Calculated properties

Measurements on BiBaO3 (C2/m) find a volume of 16.35 Å³/atom (diffraction). When monoclinic BiBaO3 (C2/m) is calculated with LDA, the mean atomic volume is 16.3 A^3/atom.

When tetragonal Co8WTiTa2 (P-4m2) (pressure: 8 GPa) is calculated with MACE-MPA-0 (machine-learned potential), the mean atomic volume is 12.1 A^3/atom.

We ran GFN1-xTB (tight binding) on monoclinic Ga3In2P4As (Cm) (+1% axial strain in the [100] direction) and found that its mean atomic volume is 23.9 A^3/atom.

When rhombohedral Ag3TeS3F (R3m) is calculated with SevenNet-l3i5 (machine-learned potential), the mean atomic volume is 24.4 A^3/atom.

We ran PET-OMat-S (machine-learned potential) on tetragonal In2MgSiN4 (I-42m) and found that its mean atomic volume is 13.3 A^3/atom.

Experimentally, unstrained CdO (Fm-3m) has a volume of 12.94 Å³/atom (diffraction). We ran GGA-PBEsol on monteponite (CdO) ((110) biaxial strain, ε = +1%) and found that its mean atomic volume is 13.2 A^3/atom.

In the lab, TaO2 (I41/a) shows a volume of 11.31 Å³/atom (diffraction). We ran r²SCAN+rVV10 on trigonal TaO2 (P-3m1) and found that its mean atomic volume is 12.3 A^3/atom.

We ran sX-LDA on tetragonal Cs2TeCl4I2 (I4/m) and found that its mean atomic volume is 33.6 A^3/atom.

We ran rVV10 on monoclinic C6H2F4O2 (P21/c) ((010) biaxial strain, ε = +3%) and found that its mean atomic volume is 10.6 A^3/atom.

Experiment gives Li2O (Fm-3m) at ambient pressure a volume of 8.26 Å³/atom (diffraction). When orthorhombic Li2O (Pnma) (pressure: 4 GPa) is calculated with CHGNet 0.3.0 (machine-learned potential), the mean atomic volume is 7.6 A^3/atom.

When tetragonal Ru8V (I4/mmm) is calculated with r²SCAN, the mean atomic volume is 13.5 A^3/atom.

Experimentally, unstrained CaFCl (P4/nmm) has a volume of 17.23 Å³/atom (diffraction). We ran HSE on matlockite-type CaFCl ((001) biaxial strain, ε = -1.2%) and found that its mean atomic volume is 17.4 A^3/atom.